orthorhombic SnCu2Te3 [Imm2, no. 44], +1% biaxial strain in the (010) plane by GGA-PBEsol (remark: without LO-TO splitting) -> highest zone-center phonon frequency 180 cm⁻¹
monoclinic ZrSrAs2O8 [C2/m, no. 12], at 4 GPa by r²SCAN (remark: without LO-TO splitting) -> highest zone-center phonon frequency 953 cm⁻¹
rhombohedral ordered In0.75Al0.25As [R3m, no. 160] by SOGGA (remark: without LO-TO splitting) -> highest zone-center phonon frequency 352 cm⁻¹
Sr2ZnAs2 [P3m1] by GGA-PBEsol (remark: without LO-TO splitting) -> highest zone-center phonon frequency 191 cm⁻¹
rhombohedral Tl2MgSe4 [R-3m, no. 166] by r2SCAN+D3(BJ) (remark: without LO-TO splitting) -> highest zone-center phonon frequency 253 cm⁻¹
tetragonal Cu2BaS2 [I41/amd, no. 141], -3% biaxial strain in the (001) plane by r²SCAN (remark: without LO-TO splitting) -> highest zone-center phonon frequency 393 cm⁻¹
cubic V4WSc [F-43m, no. 216] by r²SCAN (remark: without LO-TO splitting) -> highest zone-center phonon frequency 313 cm⁻¹
monoclinic Zn4SnTe2Se3 [Cm, no. 8] by GGA-PBEsol (remark: without LO-TO splitting) -> highest zone-center phonon frequency 226 cm⁻¹
monoclinic HgIn4SeTe2 [P2/m, no. 10], at 4 GPa by GGA-PBEsol (remark: without LO-TO splitting) -> highest zone-center phonon frequency 148 cm⁻¹
tetragonal ordered Mg0.25Zn0.75O [P-4m2, no. 115] by BLYP (remark: without LO-TO splitting) -> highest zone-center phonon frequency 568 cm⁻¹
rutile GeO2 [P42/mnm], -2% uniaxial strain along [110] by r2SCAN+D3(BJ) (remark: without LO-TO splitting) -> highest zone-center phonon frequency 890 cm⁻¹ [measured: unstrained GeO2 (rutile-type, P42/mnm): highest zone-centre phonon = 873 cm⁻¹ (300 K, micro-Raman spectroscopy)]
Cd4STe3 [R3m] by GGA-PBEsol (remark: without LO-TO splitting) -> highest zone-center phonon frequency 264 cm⁻¹